Calculated properties

Formula & Symmetry & System & Theory & Remark & Work function [eV] & experiment \\
\hline
NbMoS2Se2 & C2/m & freestanding sheet, 1-layer slab & HISS & doubtful & 6.01 & - \\
Ti3Te4 & - & (110) film, about 7 Å thick & DFT-PBEsol & - & 4.44 & - \\
Ge2Te2S & Cmc21 & (100) surface, 7.7 Å film & DFT-PBEsol & - & 5.07 & - \\
HfTi3Bi2P2(11-20) surface & P3m1 & t_film = 5.5 Å & BEEF-vdW & - & 4.45 & - \\
triclinic IrTe2(1 0 0) surface & - & t_film = 9.1 Å & optB88-vdW & - & 5.05 & IrTe2 (P-3m1): work function = 5.3 eV (single crystal, (001) face, 298 K, photoemission secondary-electron edge) \\
Ca8Rh & Fm-3m & (111) surface, 6.4 Å film & DFT-r2SCAN & doubtful & 2.79 & - \\
Ag2Pd3Sn(0 1 0) surface & C2/m & t_film = 4.2 Å & DFT-r2SCAN & - & 4.59 & - \\
YTiNbIr2(1 0 0) surface & I-4m2 & t_film = 8.6 Å & r²SCAN+SOC & - & 4.03 & - \\
TaW3Si8(0 0 1) surface & C2/m & t_film = 4.0 Å & DFT-PBEsol & - & 4.46 & - \\
LaNiGeN(1 0 0) surface & P4/nmm & t_film = 7.6 Å & DFT-PBEsol & - & 2.95 & - \\
V2Te3 & C2/m & sheet, 1 layer & BEEF-vdW & - & 4.81 & - \\
Ag2MoBr6 & - & neutral Mo-on-Ag antisite in a sheet, 36-atom cell & DFT-PBEsol & - & 5.63 & - \\
NbMoSi & Pnma & (001) surface, 8.0 Å film & DFT-PBEsol & - & 4.53 & - \\
PtFeO2 & R-3m & (11-20) surface, 4.2 Å film & DFT-r2SCAN & - & 4.67 & - \\
Sc3CoIn3Ge2(10-10) surface & P-62m & t_film = 6.1 Å & DFT (LDA) & - & 3.99 & - \\
In6HgTe4(1 1 0) surface & P-1 & t_film = 12.1 Å & MS-PBEl & - & 4.29 & - \\
TiPt(0 1 0) surface & Pnma & t_film = 8.9 Å & rMS-RPBEl & - & 4.58 & - \\
LaCo2B2 & I4/mmm & (100) surface, 7.1 Å film & DFT-PBEsol & - & 3.93 & - \\
BaZn2Bi2 & P-3m1 & (10-11) surface, 10.8 Å film & DFT-PBEsol & - & 3.70 & - \\
Ta4FeRh(1 0 1) surface & P4/mcc & t_film = 5.9 Å & DFT-PBEsol & - & 4.36 & - \\
Ge3Te4 & - & thin film exposing the (001) face, slab thickness of about 12 Å & DFT-r2SCAN & - & 4.85 & - \\
Ca3La2(11-20) surface & R-3m & t_film = 7.5 Å & DFT-r2SCAN & - & 2.78 & - \\
Fe3Ni2 & Pmna & (100) surface, 8.0 Å film & DFT-r2SCAN & - & 4.82 & - \\
HfTi5In6 & Immm & (001) surface, 12.6 Å film & DFT-HSE06 & - & 4.18 & - \\
Lu2Cu2In & P4/mbm & (101) surface, 9.8 Å film & r²SCAN+SOC & - & 3.32 & - \\
Ba2Ag6As5(1 0 1) surface & I4/mmm & t_film = 13.4 Å & DFT-PBEsol & - & 4.13 & - \\
MoRh2(1 0 0) surface & Pnma & t_film = 4.7 Å & DFT-r2SCAN & - & 4.74 & - \\
La3Pt2NiZnSn2(0 1 0) surface & Amm2 & t_film = 6.5 Å & DFT-HSE06 & - & 2.35 & - \\
CrB-type ScGa(1 0 0) surface & - & t_film = 7.9 Å & DFT (LDA) & - & 3.56 & - \\
Y3Pt & Pnma & (001) surface, 12.9 Å film & DFT-PBEsol & - & 3.41 & - \\
La6AgIn5 & Cmmm & (100) surface, 8.2 Å film & vdW-DF & - & 2.79 & - \\
Au2In(1 0 0) surface & Cmc21 & t_film = 8.8 Å & vdW-DF-cx & doubtful: the cells may differ in a second way, such as a distortion that only some of them made, so their differences needn't come from the stated change & 4.33 & - \\